Calculations on AsNO [Cc] with DFT-HSE06 yield a ρ of 3.816 g/cm^3, a mean nearest-neighbor separation of 1.732 Å, a unit-cell edge length a of 7.057 Å, a lattice parameter b of 7.091 Å, a lattice parameter c of 4.935 Å and a lattice angle β of the conventional cell of 132.3 °.
With DFT-PBEsol, we obtain for Zn4SeSTe2 [I-4] a formation enthalpy of -0.5 eV atom⁻¹.
With DFT-PBEsol, we obtain for NaInP [P-1] a formation enthalpy of -0.3 eV atom⁻¹.
Calculations on AgCu2AsSe4 [I-42m] with SG4 yield a near-Fermi-level density of states (DOS, window half-width ≈ 0.2 eV) of 0.171 states/eV per atom.
Calculations on PtAg2F6 [P-3m1] with PET-MAD-S 1.6 (machine-learned potential) yield a lowest zone-centre optic mode frequency (negative when imaginary) of -85.67 cm^-1.
Calculations on HfMo2Mn [F-43m] with PET-OMat-S (machine-learned potential) yield a longitudinal wave speed cL in a polycrystal of 4.998 km s⁻¹, a speed of sound (shear waves, polycrystal) of 2.460 km s⁻¹ and a Debye temperature from elastic constants of 329.2 K.
Calculations on AgSn2InTe4 [P2/m] with DFT-r2SCAN yield a near-Fermi-level density of states (DOS, window half-width ≈ 0.2 eV) of 0.393 states/eV per atom.
With DFT-PBEsol, we obtain for MoCdF6 [R-3] ((0001) biaxial strain, ε = -0.8%) (remark: doubtful: the gap is so narrow that the bands may be crossed or inverted) a computed band-gap energy of 0.0 eV.
Calculations on Mo4TaTi [Cmmm] with DFT-r2SCAN yield a formation enthalpy of -0.2 eV atom⁻¹.
With DFT-PBEsol, we obtain for BaSr2CaS4 [Cmmm] (-2% biaxial strain in the (001) plane) a mh* (harmonic average over directions) of 0.499 m_e, a strain energy of 7.704 meV/atom and a mean in-plane stress σ∥ (positive = tensile) of -2.233 GPa.
With mBEEF, we obtain for NiPdFe [C2/m] a formation enthalpy of -0.1 eV atom⁻¹.
With DFT-PBEsol, we obtain for Be3Cd5S7Te [Cm] a conduction-band effective mass of 0.19 m_e.
With HISS, we obtain for Y3Si2C2 [I4/mmm] a near-Fermi-level density of states (DOS, window half-width ≈ 0.2 eV) of 0.403 states/eV per atom.
Calculations on Al5Ni2Co2Rh [P4/mmm] with DFT-PBEsol yield a near-Fermi-level density of states (DOS, window half-width ≈ 0.2 eV) of 0.514 states/eV per atom, a polycrystalline shear modulus in the Voigt-Reuss-Hill approximation of 96.21 GPa, a Hill-averaged Young's modulus of 246.6 GPa, an elastic stiffness c11 of 274.3 GPa, an elastic stiffness c12 of 142.5 GPa and an elastic stiffness c13 of 151.2 GPa.
In experiments on Ta2O5 (Amm2), the band gap is 4.0 eV (powder, diffuse reflectance). With LC-ωPBE, we obtain for Ta2O5 [Pnma] a computed lowest direct band-gap energy E_dir of 9.723 eV and a 50th-percentile optical transition energy of 15.47 eV.
With PET-OMat-S (machine-learned potential), we obtain for VMoZrN3 [Imm2] a lowest zone-centre optic mode frequency (negative when imaginary) of -298.0 cm^-1.
When GaSe (phase not stated) is measured, the formation enthalpy is -38 kcal/mol (298 K). Calculations on GaSe [P63/mmc] with DFT-r2SCAN yield a formation enthalpy of -0.3 eV atom⁻¹.
With DFT-PBEsol, we obtain for Au3NiCa4 [Pmm2] a ρ of 7.077 g/cm^3, a mean nearest-neighbor separation of 2.851 Å, a unit-cell edge length a of 4.023 Å, a lattice parameter b of 4.394 Å, a lattice parameter c of 10.75 Å and a mean Au-site bond distance (CN = 2) of 2.730 Å.
Calculations on Ru2CuAg3 [Amm2] ((001) biaxial strain, ε = +1.5%) with DFT-r2SCAN yield a net spin moment of 0.7 μB per atom.
With DFT-PBEsol, we obtain for Ba2Bi2O5 [Ima2] a formation enthalpy of -1.9 eV atom⁻¹.
With rSCAN, we obtain for In2Sb4O8BrCl [I4/mmm] a mh* (harmonic average over directions) of 0.732 m_e.
With DFT-r2SCAN, we obtain for In5CuAg4 [P3m1] a mean atomic volume of 20 A^3/atom.
With DFT-PBEsol, we obtain for CuGdSTe [R-3m] (uniaxial [0001] strain of +0.5%) a unit-cell edge length a of 4.371 Å, a lattice parameter c of 33.51 Å, a ρ of 6.836 g/cm^3, a mean nearest-neighbor separation of 2.645 Å, a shortest S–neighbor distance in the first coordination shell of 2.658 Å and a longest S–neighbour distance in the first coordination sphere of 2.827 Å.
Calculations on HgMgSe2 [Cc] with PET-OMAD-S (machine-learned potential) yield a mean atomic volume of 27 A^3/atom.
Calculations on AuTa [P4/mmm] with DFT (LDA) yield a mean atomic volume of 17 A^3/atom.
With r2SCAN+SOC, we obtain for La3MgN [Pmmm] a near-Fermi-level density of states (DOS, window half-width ≈ 0.2 eV) of 0.974 states/eV per atom.
With PET-OMat-S (machine-learned potential), we obtain for CaPt2ZnSn [P4/nmm] a formation enthalpy of -0.7 eV atom⁻¹.
With r2SCAN+SOC, we obtain for Ba2Zn2Ge [C2/c] (remark: doubtful: it includes the strain energy of another functional's geometry) a formation enthalpy of -0.3 eV atom⁻¹.
With DFT-r2SCAN, we obtain for ZrTiIr4Cu2 [P4/mmm] a unit-cell edge length a of 3.968 Å, a lattice parameter c of 14.65 Å, a ρ of 14.90 g/cm^3, a mean nearest-neighbor separation of 2.680 Å, a shortest Zr–neighbor distance in the first coordination shell of 2.745 Å and a longest Zr–neighbour distance in the first coordination sphere of 2.806 Å.
With BEEF-vdW, we obtain for Ga4Rh4La3 [Immm] a near-Fermi-level density of states (DOS, window half-width ≈ 0.4 eV) of 0.707 states/eV per atom.
With MS-B86bl, we obtain for SnCdGe2P3As [P1] a computed band-gap energy of 0.0 eV.
With DFT-HSE06, we obtain for δ-Ni3Nb (uniaxial [100] strain of -2%) a near-Fermi-level density of states (DOS, window half-width ≈ 0.2 eV) of 0.395 states/eV per atom, a strain energy of 4.857 meV/atom and a tension-positive uniaxial stress of -6.264 GPa.